DFT results

With HSE06, we obtain for CdMgS2 (space group No. 160) (remark: without LO-TO splitting) a highest phonon wavenumber at q = 0 (without LO–TO splitting) of 375 cm-1.

Calculations on In5SnSb3Te (space group No. 1) (uniaxial strain ∥ [010]: -3.6%) with PBEsol (remark: without LO-TO splitting) yield a highest phonon wavenumber at q = 0 (without LO–TO splitting) of 190 cm-1.

Calculations on AuAgCu2 (space group No. 123) with HISS (remark: without LO-TO splitting) yield a highest phonon wavenumber at q = 0 (without LO–TO splitting) of 193 cm-1.

Calculations on HfZrTiS6 (space group No. 156) (uniaxially strained by +1.5% along [11-20], zero transverse strain) with r2SCAN+D3(BJ) (remark: without LO-TO splitting) yield a highest phonon wavenumber at q = 0 (without LO–TO splitting) of 363 cm-1.

With HSE06, we obtain for Ga3AlP2Sb2 (space group Pmm2) (remark: without LO-TO splitting) a highest phonon wavenumber at q = 0 (without LO–TO splitting) of 399 cm-1.

With r2SCAN, we obtain for PtIn2 (space group No. 225) (uniaxial strain ∥ [110]: +0.75%) (remark: without LO-TO splitting) a highest phonon wavenumber at q = 0 (without LO–TO splitting) of 137 cm-1.

Calculations on Au3TaTe4 (space group No. 215) with r2SCAN (remark: without LO-TO splitting) yield a highest phonon wavenumber at q = 0 (without LO–TO splitting) of 191 cm-1.

With PET-OMat-S (machine-learned potential), we obtain for V4NbB4 (space group No. 87) (constrained to the V4NbC4 lattice) (remark: without LO-TO splitting) a highest phonon wavenumber at q = 0 (without LO–TO splitting) of 722 cm-1.

Calculations on H6O2ICl (space group No. 160) (biaxially strained by -2% in the (0001) plane) with rVV10 (remark: without LO-TO splitting) yield a highest phonon wavenumber at q = 0 (without LO–TO splitting) of 2905 cm-1.

With PBEsol, we obtain for SrVNO2 (space group No. 46) (remark: without LO-TO splitting) a highest phonon wavenumber at q = 0 (without LO–TO splitting) of 883 cm-1.

With r2SCAN, we obtain for Ga2Al3P5 (space group No. 160) (at 2 GPa) (remark: without LO-TO splitting) a highest phonon wavenumber at q = 0 (without LO–TO splitting) of 483 cm-1.

Calculations on AgCuHgSnS4 (space group No. 82) (ε_biax = +1.5% in the (100) plane, all other strains zero) with PBEsol (remark: without LO-TO splitting) yield a highest phonon wavenumber at q = 0 (without LO–TO splitting) of 315 cm-1.

With PBEsol, we obtain for BaPb3O4 (space group No. 107) (uniaxially strained by +1.5% along [100], zero transverse strain) (remark: without LO-TO splitting) a highest phonon wavenumber at q = 0 (without LO–TO splitting) of 444 cm-1.

Calculations on Ni4Ag (space group No. 166) with EAM (force field) (remark: without LO-TO splitting) yield a highest phonon wavenumber at q = 0 (without LO–TO splitting) of 291 cm-1.

Calculations on Mg3Zn4Te7 (space group No. 160) with r2SCAN (remark: without LO-TO splitting) yield a highest phonon wavenumber at q = 0 (without LO–TO splitting) of 295 cm-1.

With MACE-MPA-0 (machine-learned potential), we obtain for TiIr (space group Cmmm) (-0.75% biaxial strain in the (001) plane) (remark: without LO-TO splitting) a highest phonon wavenumber at q = 0 (without LO–TO splitting) of 289 cm-1.

Calculations on CoRh2In (space group Fm-3m) with HSE06 (remark: without LO-TO splitting) yield a highest phonon wavenumber at q = 0 (without LO–TO splitting) of 206 cm-1.

Calculations on LiHfRhPb (space group No. 216) with PET-OMAD-S+D3(BJ) (machine-learned potential) (remark: without LO-TO splitting) yield a highest phonon wavenumber at q = 0 (without LO–TO splitting) of 380 cm-1.

With r2SCAN, we obtain for TaCr2 (space group Fd-3m) (+2% uniaxial strain along [111]) (remark: without LO-TO splitting) a highest phonon wavenumber at q = 0 (without LO–TO splitting) of 411 cm-1.

Calculations on Rb2ZnGeS4 (space group No. 121) (constrained to the Rb2ZnGeSe4 lattice) with PET-OMAD-S (machine-learned potential) (remark: without LO-TO splitting) yield a highest phonon wavenumber at q = 0 (without LO–TO splitting) of 365 cm-1.

With rVV10, we obtain for Pt2SSe3 (space group Cm) (remark: without LO-TO splitting) a highest phonon wavenumber at q = 0 (without LO–TO splitting) of 284 cm-1.

Calculations on Cd4MgSTe4 (space group No. 160) with PET-MAD-S 1.6+D3(BJ) (machine-learned potential) (remark: without LO-TO splitting) yield a highest phonon wavenumber at q = 0 (without LO–TO splitting) of 290 cm-1.

With PET-OMAD-S+D3(BJ) (machine-learned potential), we obtain for mercury difluoride (HgF2) (space group No. 62) (remark: without LO-TO splitting) a highest phonon wavenumber at q = 0 (without LO–TO splitting) of 375 cm-1.

With rVV10, we obtain for NiO2F2 (space group P-1) (-1.2% uniaxial strain along [010]) (remark: without LO-TO splitting) a highest phonon wavenumber at q = 0 (without LO–TO splitting) of 1184 cm-1.

Calculations on In3GaAl2N6 (space group P3m1) (-1.2% biaxial strain in the (0001) plane) with PET-OMAD-S (machine-learned potential) (remark: without LO-TO splitting) yield a highest phonon wavenumber at q = 0 (without LO–TO splitting) of 774 cm-1.

When In3P2Sb (alloy, F-43m) is measured, the highest zone-centre phonon is 295 cm⁻¹ (film, room-temperature Raman scattering). With PBEsol, we obtain for In3P2Sb (space group No. 119) (at 3 GPa) (remark: without LO-TO splitting) a highest phonon wavenumber at q = 0 (without LO–TO splitting) of 318 cm-1.

With HSE06, we obtain for CsPSSe2 (space group No. 71) (uniaxial strain ∥ [100]: -0.8%) (remark: without LO-TO splitting) a highest phonon wavenumber at q = 0 (without LO–TO splitting) of 529 cm-1.

With HSE06+D3(BJ), we obtain for VBrCl (space group No. 156) (remark: not the ground state; without LO-TO splitting) a highest phonon wavenumber at q = 0 (without LO–TO splitting) of 282 cm-1.

Calculations on NiAs-type scandium monotelluride (uniaxial strain ∥ [11-20]: -1.5%) with PET-MAD-S 1.6 (machine-learned potential) (remark: without LO-TO splitting) yield a highest phonon wavenumber at q = 0 (without LO–TO splitting) of 221 cm-1.

With LDA, we obtain for L12 TaRh3 (uniaxial strain ∥ [001]: +1.2%) (remark: without LO-TO splitting) a highest phonon wavenumber at q = 0 (without LO–TO splitting) of 230 cm-1.

With optB88-vdW, we obtain for HfZrS2Te2 (space group No. 156) (remark: without LO-TO splitting) a highest phonon wavenumber at q = 0 (without LO–TO splitting) of 287 cm-1.

With PBEsol, we obtain for Sc2AsO2 (space group I4/mmm) (remark: without LO-TO splitting) a highest phonon wavenumber at q = 0 (without LO–TO splitting) of 630 cm-1.